tetragonal Ni₂TiCa (P4/mmm)
functional: r2SCAN
states at the Fermi level per eV per atom of its element (Ca 3d): 0.40
states at the Fermi level per eV per atom of its element (Ti 3d): 0.97
states at the Fermi level per eV per atom of its element (Ni 3d): 0.40

orthorhombic Sn₂GeSe₃ (Immm)
functional: r²SCAN+rVV10
states at the Fermi level: 0.017 per eV per atom

tetragonal TiCs₃Cl₇ (P4/mbm)
functional: HSE06
calculated least direct gap: 3.07 eV
calculated band gap with spin-orbit coupling: 3.03 eV

BaZrO3 (R-3)
functional: r2SCAN
volume: 16.4 Å³/atom
measured: BaZrO3 (Pm-3m): volume = 14.73 Å³/atom (diffraction)

monoclinic U₂PaK₂Se₆ (C2/m)
functional: r²SCAN+rVV10
mean electron mass: 0.75 m_e

rhombohedral CeLi₂KBr₆ (R3)
functional: r²SCAN+U
nearest neighbours (Li–Br): 2.68 Å
nearest neighbours (Ce–Br): 2.93 Å
nearest neighbours (K–Br): 3.18 Å

TlCoCrCl6 (C2)
functional: r²SCAN+U+rVV10 shifted to the HSE06 gap
onset of direct absorption at 1 per μm: 3.48 eV
calculated onset above band gap: 0.43 eV
onset of direct absorption at 10 per μm: 4.37 eV
direct absorption at 589 nm: 0.00 per μm
efficiency of an ideal solar cell 0.5 μm thick by direct absorption: 1.2 %

BaPdGa (Pbcm)
functional: r2SCAN
states at the Fermi level: 0.39 per eV per atom

triclinic SnAu₄Sb (P1), tin-119 Mössbauer spectra
functional: r2SCAN
isomer shift against CaSnO3 or SnO2 (Sn): 2.24 mm/s
quadrupole splitting (Sn): 0.57 mm/s
field gradient Vzz (Sn): -6.10 ×10²¹ V/m²
field gradient's asymmetry (Sn): 0.93

tetragonal Ag₆BaSi₂ (P4/mmm)
functional: r2SCAN
shear modulus: 31.9 GPa
Young's modulus: 84.5 GPa
Poisson ratio: 0.33
density: 7.82 g/cm³
hydrostatic bulk modulus: 80.3 GPa
universal anisotropy index: 1.2

Cr3RhAs4 (P2/m)
functional: r2SCAN
bulk modulus: 114 GPa

YCuGa (Pnma)
functional: r2SCAN
mean Bader basin volume (Y): 15.8 Å³
mean Bader basin volume (Cu): 19.1 Å³
mean Bader basin volume (Ga): 21.5 Å³

monoclinic HfPu₂Tl₃S₆ (C2/m)
functional: r²SCAN+rVV10
states at the Fermi level per eV per atom of its element (Tl 6s): 0.003
states at the Fermi level per eV per atom of its element (Tl 6p): 0.075
states at the Fermi level per eV per atom of its element (Pu 6d): 0.21
states at the Fermi level per eV per atom of its element (Pu 5f): 2.24
states at the Fermi level per eV per atom of its element (Hf 5d): 0.52
states at the Fermi level per eV per atom of its element (S 3p): 0.037

orthorhombic FeMoV₆ (Cmmm)
functional: r2SCAN
absorption of a small sphere in water (400 to 700 nm): 11 μm²/μm³
absorption of a small sphere in water (700 to 1350 nm): 3.7 μm²/μm³

rhombohedral ScBiSe₃ (R3m)
functional: r²SCAN+rVV10
hole mass (in the ab plane): 0.97 m_e
hole mass (along c): 0.37 m_e

orthorhombic PtNi₃Co₄ (Pmma)
functional: r2SCAN
states at the Fermi level: 0.63 per eV per atom

monoclinic PmPrRb₂Se₄ (P2/m)
functional: r²SCAN+rVV10
mean Bader basin volume (Rb): 28.6 Å³
mean Bader basin volume (Pr): 20.9 Å³
mean Bader basin volume (Pm): 19.6 Å³
mean Bader basin volume (Se): 40.0 Å³

orthorhombic Au₂MgSr (Pnma)
functional: r2SCAN
mean Bader basin volume (Sr): 19.8 Å³
mean Bader basin volume (Mg): 7.2 Å³
mean Bader basin volume (Au): 35.7 Å³

monoclinic Au₂Cs₄O (C2/m)
functional: HSE06
calculated band gap: 1.69 eV

triclinic Cr₃Zn₂O₈ (P1̄)
functional: r²SCAN+U
other spins edge below the valence band top: 0.95 eV
other spins edge above the conduction band bottom: 1.79 eV

tetragonal SnInRu (P4/nmm)
functional: r2SCAN
unscreened plasma energy of free electrons: 3.99 eV
lowest plasmon: 0.83 eV
interband onset: 0.77 eV
width of clear window above plasmon: 0.00 eV
sunlight absorbed by an opaque piece: 55 %
daylight through a 10 nm film: 31 %

Hf2V3Pt (R-3m)
functional: r2SCAN
calculated band gap with spin-orbit coupling: 0.00 eV

monoclinic Al₄Co₂Zn₃O₁₂ (C2/m)
functional: r²SCAN+U
electron density of states mass: 1.9 m_e
effective density of conduction states at 300 K: 6.3e+19 per cm³
distance to the next conduction band: 0.09 eV
hole mass: 11 m_e
hole density of states mass: 17 m_e
effective density of valence states at 300 K: 1.8e+21 per cm³

MoFeRhPt (I-4m2)
functional: r2SCAN
electrons per atom (filled shells, Pt 5d): 8.8
band centre from the Fermi level (filled shells, Pt 5d): -4.38 eV